First-principles data

formula & space group & case & functional & result & observed \\
\hline
trigonal ordered In$_{0.625}$Ga$_{0.375}$Se & P3m1 & - & r2SCAN+D3(BJ) & cell parameter a 3.915 angstrom; lattice constant c 33.34 angstrom; theoretical density 5.308 g/cm3; mean nearest-neighbour (NN) spacing 2.569 angstrom; smallest first-neighbour distance of selenium 2.505 angstrom; d$_{max}$ from Se to its first coordination shell 2.621 angstrom & - \\
FeNi6Ge & P4/mmm & +1.6% uniaxial strain along [001], other dimensions held & PBEsol+DMFT & max. long-lived d moment (PM state) 2.600 μ_B; instantaneous d-shell moment (maximum over sites) 2.806 μ_B & - \\
LiIrF6 & R-3m & - & DFT-r2SCAN & atomic volume 12.7 A^3/atom & LiIrF6 (R-3): volume 12.60 Å³/atom (diffraction) \\
AgZnSbO4 & I-4 & on the lattice of AgZnAsO4 & DFT-HSE06 & calculated bandgap 1.81 eV & - \\